Crystal, Symmetry, System, Functional, Remark, Result, measured
orthorhombic Zr2Pt3Pd3, No. 47, -, r²SCAN, -, N(E) within ~0.2 eV of EF 0.173 states/eV per atom, -
trigonal BaTiTe3, No. 156, -, SevenNet-l3i5 (machine-learned potential), -, average volume per atom 33.4 Å³ per atom, -
RbYIn2Cl6, R3, -, PBEsol, -, average volume per atom 33.4 Å³ per atom, -
monoclinic AlCu6, No. 12, -, HSE06, -, N(E) within ~0.2 eV of EF 0.227 states/eV per atom, -
monoclinic W5Mo7, No. 10, +2% isotropic strain within the (001) plane, MS2, -, N(E) within ~0.4 eV of EF 0.539 states/eV per atom, -
tetragonal InGa2, No. 139, -, MACE-MPA-0 (machine-learned potential), doubtful: it relaxed to a cell whose proportions differ from the given one's by over 8%, E_f 0.02 eV per atom, -
trigonal IrNi3Cu2, No. 164, -, r²SCAN, -, c13 126.6 GPa; c33 359.4 GPa; c44 70.71 GPa; largest on-site spin moment 0.797 μB; Poisson's ratio (Voigt–Reuss–Hill average) 0.324; longitudinal wave velocity of the polycrystalline aggregate 5.218 km/s, -
trigonal CsGeO6I, No. 149, -, LDA, -, average volume per atom 16.4 Å³ per atom, -
In3GaAs2Sb2, Pmm2, "+3% biaxial strain in the (001) plane, other dimensions held", PBEsol, -, strain energy Es 17.27 meV per atom; average of the two in-plane principal stresses (tension taken as positive) 2.921 GPa, -
trigonal GaSCl, No. 156, -, RS-DDH, -, theoretical band-gap energy 4.49 eV, -
trigonal Mn3NbZn8, No. 156, 15 GPa, vdW-DF2, -, N(E) within ~0.4 eV of EF 0.620 states/eV per atom; spin polarization around the Fermi energy -19.96 %, -
tetragonal CaNiN (calcium nickel nitride), No. 131, -, HSE06, -, theoretical band-gap energy 0.00 eV, -
bcc antimony, -, 4 GPa, r²SCAN, -, average volume per atom 25.5 Å³ per atom, Sb (R-3m) at ambient pressure: volume = 30.14 Å³/atom (diffraction)
monoclinic Ba4SbBr5, No. 12, -, SevenNet-l3i5 (machine-learned potential), -, lowest optical-branch frequency at the BZ center (negative for an imaginary mode) -29.54 cm-1, -
cubic Li4HF3, No. 221, "ε_[111] = -0.75%, uniaxial", PET-MAD-S 1.6+D3(BJ) (machine-learned potential), -, strain energy Es 0.186 meV per atom; uniaxial stress (tension positive) -1.049 GPa, -
MgTa2S4, Imm2, -, r²SCAN, -, average volume per atom 18.3 Å³ per atom, -
trigonal ScAgO2, No. 156, -, PBEsol, -, average volume per atom 12.8 Å³ per atom, -
monoclinic Cr3W6Mo2, No. 12, -, PBEsol, -, bulk modulus B 296 GPa, -
Hg3ZnSTe3, R3m, +1.8% shear strain between [11-20] and [0001], HSE06, -, theoretical band-gap energy 0.51 eV, -
tetragonal Ti5Al11, No. 99, "under uniaxial strain of +3.6% in the [110] direction, other dimensions fixed", HSEsol, -, N(E) within ~0.4 eV of EF 0.324 states/eV per atom, -
monoclinic K4Ge4As2SbP, No. 8, -, r²SCAN, -, average volume per atom 28.0 Å³ per atom, -
hexagonal Zr4AgC2Bi, No. 187, -, SOGGA, -, theoretical band-gap energy 0.00 eV, -
tetragonal In2CS, No. 122, -, PBEsol, -, lowest optical-branch frequency at the BZ center (negative for an imaginary mode) 70.31 cm-1, -
tetragonal CaTiPb2O6, No. 99, -, GW (G0W0@PBE), -, theoretical Eg (direct) 2.468 eV, -